Simulation summary

Within r2SCANh, TiClI$_3$ [P6$_3$mc] is found to have a calculated direct band gap of 2.860 eV. Within mBJ, wurtz-stannite MgCu$_2$SiSe$_4$ is found to have a calculated direct band gap of 1.669 eV. NaLiV$_2$S$_4$ [P$\bar{3}$m1] (keeping the NaLiTa$_2$S$_4$ lattice) was studied in TM, where its calculated direct band gap equals 0.707 eV. Cs$_2$Cu$_2$ZrTe$_4$ [C222] was studied in DFT-HSE06, where its calculated direct band gap equals 2.394 eV. Ag4SnSiS2Te4 [Cm] (+3.6% uniaxial strain along [010], other dimensions held) was studied in sX-LDA, where its calculated direct band gap equals 0.836 eV. Within DFT-HSE06, VSeSN$_3$Cl$_2$ [P$\bar{1}$] is found to have a calculated direct band gap of 1.749 eV. Na$_2$LaScTe$_4$ [P2/m] was studied in mBEEF, where its calculated direct band gap equals 1.557 eV. Zr$_2$PtS$_6$ [P$\bar{3}$1m] was studied in M06-2X, where its calculated direct band gap equals 4.381 eV and its median of the energy distribution of optical transitions equals 7.848 eV. As measured, WS2 (R3m) has a smallest direct gap of 2.06 eV (3R, 77 K, A exciton transition energy, exciton binding not added). 3R-WS2 [R3m] was studied in MN15, where its calculated direct band gap equals 3.894 eV. ScB$_2$N$_3$ [P6$_3$/m] was studied in evGW0@r2SCAN, where its calculated direct band gap equals 3.259 eV. Mg4WTe3O16 [C2] (-3% biaxial strain in the (001) plane) was studied in RS-DDH, where its calculated direct band gap equals 5.111 eV. Sb$_4$N$_6$O [Pnnm] was studied in DD-r2SCANH, where its calculated direct band gap equals 3.289 eV. Within DFT-HSE06, YLuC3N6 [Cm] is found to have a calculated direct band gap of 3.847 eV and a median of the energy distribution of optical transitions of 8.326 eV. HfS2 [P63/mmc] was studied in HSE06+D3, where its calculated direct band gap equals 1.863 eV and its relative energy E$_{rel}$ (reference: Fd$\bar{3}$m structure) equals 225.1 meV per atom. SnGeBi$_4$Te$_8$ [Cm] was studied in r2SCAN+rVV10, where its calculated direct band gap equals 0.268 eV. Within rVV10, C$_2$H$_8$FN$_4$O$_4$P [Cc] (uniaxial strain ∥ [001]: -2.4%) is found to have a calculated direct band gap of 4.882 eV. Measurements on Ag2Se (P212121) find a band gap of 0.2 eV (polycrystal). Ag2Se [Pn-3m] was studied in DFT-HSE06, where its calculated direct band gap equals 2.419 eV. Within LC-ωPBE, C6H8Al2O4 [P-1] is found to have a calculated direct band gap of 9.782 eV. Within DFT-r2SCAN, Ag$_2$SnSe$_2$Te [Cmc2$_1$] (pressure: 0.5 GPa) is found to have a calculated direct band gap of 0.153 eV. Na$_2$SiSe$_3$ [Cmc2$_1$] (-1% (001) biaxial strain) was studied in DFT (LDA), where its calculated direct band gap equals 2.406 eV. Within optB88-vdW, KBiSn$_2$O$_6$ [R3] is found to have a calculated direct band gap of 1.866 eV. Hg$_3$Mg$_5$S$_7$Se [P3m1] (+2% (0001) biaxial strain) was studied in DFT (LDA), where its calculated direct band gap equals 0.562 eV. PbTiAs$_2$O$_8$ [P$\bar{3}$] was studied in DFT-HSE06, where its calculated direct band gap equals 4.386 eV and its median of the energy distribution of optical transitions equals 8.097 eV. Within DD-RSH-CAM, C20H14N2O8 [P-1] (at 8 GPa) is found to have a calculated direct band gap of 3.376 eV. trirutile lithium hexafluorotitanate (pressure: 3 GPa) was studied in DFT-HSE06, where its calculated direct band gap equals 6.780 eV. Within r2SCAN+rVV10, Lu$_2$SeO$_5$ [Aem2] is found to have a calculated direct band gap of 3.346 eV. Within B1WC, AgHg2ScSe2S2 [P1] is found to have a calculated direct band gap of 1.715 eV. Mg2Cd3Se3Te2 [R3m] (-1.5% biaxial strain in the (10-10) plane) was studied in DFT-HSE06, where its calculated direct band gap equals 1.207 eV. In experiments on MgGa2Se4 (defect chalcopyrite-like, tetragonal, I-4), the band gap is 2.96 eV (powder, 300 K, UV-Vis-NIR diffuse reflectance). magnesium gallium selenide [P$\bar{4}$2m] was studied in TPSSh, where its calculated direct band gap equals 2.064 eV. Experiment gives unstrained CdSnP2 (chalcopyrite, I-42d) a band gap of 1.17 eV (298 K, direct). cadmium tin phosphide chalcopyrite (shear strain of +5.4% between the [110] and [001] directions) was studied in B3LYP, where its calculated direct band gap equals 1.240 eV. cadmium hexafluorozirconate [Cmme] (keeping the PbZrF$_6$ lattice) was studied in DFT-PBEsol, where its calculated direct band gap equals 4.143 eV. Experiment gives unstrained Nb2O5 (orthorhombic T-phase, Pbam) a band gap of 3.42 eV (powder, UV-vis spectroscopy). N-niobium pentoxide (-3.6% (001) biaxial strain) was studied in DFT-r2SCAN (remark: doubtful: the cell isn't fully relaxed), where its calculated direct band gap equals 2.687 eV.